DFT results

According to r2SCAN, Na₄Al₃Si₃O₁₂Cl in P4̄3n (remark: without LO-TO splitting) has a highest-frequency Γ mode without LO–TO splitting of 1080 1/cm. According to r2SCAN, copper(I) tetrabromoaluminate in P4̄2c (remark: without LO-TO splitting) has a highest-frequency Γ mode without LO–TO splitting of 407 1/cm. At the r2SCAN+rVV10 level, NbSe2I2 in C2/m (remark: without LO-TO splitting) shows a highest-frequency Γ mode without LO–TO splitting of 339 1/cm. At the r2SCAN level, Pb₂TmSbO₆ in R3̄ (remark: without LO-TO splitting) shows a highest-frequency Γ mode without LO–TO splitting of 751 1/cm. According to r2SCAN, zirconium titanate in Pc (remark: without LO-TO splitting) has a highest-frequency Γ mode without LO–TO splitting of 875 1/cm. Experiment gives ZrTiO4 (alloy, Pbcn) a highest zone-centre phonon of 799 cm⁻¹ (Raman spectroscopy). According to r2SCAN+rVV10, Na₃CaW₄O₇N₅ in P1 (remark: without LO-TO splitting) has a highest-frequency Γ mode without LO–TO splitting of 1077 1/cm. At the r2SCAN+rVV10 level, Ba3CaLa8Se16 in P-4 (remark: without LO-TO splitting) shows a highest-frequency Γ mode without LO–TO splitting of 178 1/cm. According to r2SCAN+rVV10, PbMgF₆ in R3̄ (remark: without LO-TO splitting) has a highest-frequency Γ mode without LO–TO splitting of 564 1/cm. At the r2SCAN level, Sr₄MgRe₂O₁₂ in R3̄m (remark: without LO-TO splitting) shows a highest-frequency Γ mode without LO–TO splitting of 869 1/cm. According to PBEsol, BaLa₂ZnO₅ in I4/mcm (remark: without LO-TO splitting) has a highest-frequency Γ mode without LO–TO splitting of 618 1/cm. At the r2SCAN level, ZrTiGeO₆ in P312 (remark: without LO-TO splitting) shows a highest-frequency Γ mode without LO–TO splitting of 753 1/cm. According to r2SCAN, beta-magnesium arsenide (remark: without LO-TO splitting) has a highest-frequency Γ mode without LO–TO splitting of 291 1/cm. At the r2SCAN level, Y₂TeF₄ in R3̄m (remark: without LO-TO splitting) shows a highest-frequency Γ mode without LO–TO splitting of 396 1/cm. According to r2SCAN, rhombohedral NaAsF6 in R-3 (remark: without LO-TO splitting) has a highest-frequency Γ mode without LO–TO splitting of 684 1/cm. According to HSE06, zinc cyanamide in P4₂/mmc (remark: without LO-TO splitting) has a highest-frequency Γ mode without LO–TO splitting of 2314 1/cm. According to r2SCAN, RbOH·H₂O in Cm (remark: without LO-TO splitting) has a highest-frequency Γ mode without LO–TO splitting of 3573 1/cm. According to r2SCAN, CsAgCl2 in P4/nmm (remark: without LO-TO splitting) has a highest-frequency Γ mode without LO–TO splitting of 220 1/cm. According to r2SCAN, ZnInGaSe₄ in I4̄ (remark: without LO-TO splitting) has a highest-frequency Γ mode without LO–TO splitting of 248 1/cm. According to r2SCAN, silver sulfide iodide in R3 (remark: without LO-TO splitting) has a highest-frequency Γ mode without LO–TO splitting of 249 1/cm. According to r2SCAN, cesium tetraperoxotantalate in I4̄2m (remark: without LO-TO splitting) has a highest-frequency Γ mode without LO–TO splitting of 898 1/cm. Experiment gives it a highest zone-centre phonon of 830 cm⁻¹ (powder, room-temperature Raman). According to r2SCAN, Nb₂BP₂O₁₀(PO₄) in P1 (remark: without LO-TO splitting) has a highest-frequency Γ mode without LO–TO splitting of 1241 1/cm. According to r2SCAN, Na₂TiO₃ in C2/m (remark: without LO-TO splitting) has a highest-frequency Γ mode without LO–TO splitting of 771 1/cm. According to r2SCAN+D4, AuC₄N₃ in P2₁/m (remark: without LO-TO splitting) has a highest-frequency Γ mode without LO–TO splitting of 2332 1/cm. At the r2SCAN level, potassium borohydride in P6₃mc (remark: without LO-TO splitting) shows a highest-frequency Γ mode without LO–TO splitting of 2412 1/cm. When KBH4 (rock salt type, face-centred cubic, Fm-3m) is measured, the highest zone-centre phonon is 2305 cm⁻¹ (powder, Raman spectroscopy). At the r2SCAN level, CaNbO₃(OH) in P2₁ (remark: without LO-TO splitting) shows a highest-frequency Γ mode without LO–TO splitting of 3144 1/cm. According to r2SCAN+rVV10, PbAl₂I₂Br₆ in C2/m (remark: without LO-TO splitting) has a highest-frequency Γ mode without LO–TO splitting of 389 1/cm. At the r2SCAN+D4 level, Te₂O₃F₂ in P1̄ (remark: without LO-TO splitting) shows a highest-frequency Γ mode without LO–TO splitting of 736 1/cm. According to PBEsol, TaRuAs in F-43m (remark: without LO-TO splitting) has a highest-frequency Γ mode without LO–TO splitting of 247 1/cm. At the r2SCAN level, Rb₂PbF₄ in Pnma (remark: without LO-TO splitting) shows a highest-frequency Γ mode without LO–TO splitting of 462 1/cm. According to r2SCAN+rVV10, SrAl2Te4 in I422 (remark: without LO-TO splitting) has a highest-frequency Γ mode without LO–TO splitting of 354 1/cm. According to r2SCAN+rVV10, Sn₂SeBr₂ in R3̄m (remark: without LO-TO splitting) has a highest-frequency Γ mode without LO–TO splitting of 164 1/cm. At the r2SCAN+rVV10 level, NaAsTe2 in R-3m (remark: without LO-TO splitting) shows a highest-frequency Γ mode without LO–TO splitting of 196 1/cm.